Simulation summary

crystal; symmetry; system; theory; remark; result; measured
calcium zinc oxide (CaZnO2); P3m1; -3% biaxial strain parallel to (11-20); HSE06; -; theoretical smallest direct gap 3.281 eV; -
yttrium gold copper antimonide (Y2AuCuSb4); P-4m2; -; PET-MAD-S 1.6 (machine-learned potential); without LO-TO splitting; highest zone-center phonon 163 cm⁻¹; -
Cd1 Cl1 H1 O1; P63mc; -; MACE-MPA-0 (machine-learned potential); -; volume 16.1 Å³ per atom; volume = 14.87 Å³/atom (diffraction)
Mn-Fe-Pt-Ni compound MnFe2Pt2Ni7; Pmm2; -; r²SCAN; -; magnetic moment 1.35 μB per atom; -
Mo1 S2 Se2 W1; P3m1; -; LDA; -; theoretical smallest direct gap 1.044 eV; Mo1 S2 Se2 W1 (alloy, P63/mmc): optical gap = 1.74 eV (nanostructure, UV-Vis absorbance)
magnesium zinc aluminum oxide (MgZnAl4O8); F-43m; -; LDA; doubtful; hole mass (harmonic mean over directions) 1.073 m_e; -
Ag-In compound Ag2In; P63/mmc; -; GGA-PBEsol; -; formation energy -0.03 eV per atom; -
tin silicide (SnSi2); P6/mmm; -; GGA-PBE; -; "density of states within about 0.2 eV of the Fermi level 0.548 states/eV per atom; mean Fermi velocity 10.99 10⁵ m/s"; -
cesium silver chromium oxide (Cs2Ag2CrO4); C2/m; -; PBE+U; -; magnetic moment 0.23 μB per atom; -
rutile NiF2; P42/mnm; +0.8% biaxial strain in the (001) plane; GGA-PBEsol; -; electron effective mass 2.13 electron masses; -
Nb3 S4 Se4 Ta1; P3m1; +1.2% biaxial strain parallel to (0001); PBE+D3(BJ); -; "energy relative to the unstrained cell 3.617 meV/atom; mean in-plane stress, positive in tension 2.487 GPa"; -
HfZrO4; P-4m2; +2.4% biaxial strain in the (100) plane; GGA-PBE; -; "energy relative to the unstrained cell 8.545 meV/atom; mean in-plane stress, positive in tension 4.759 GPa"; -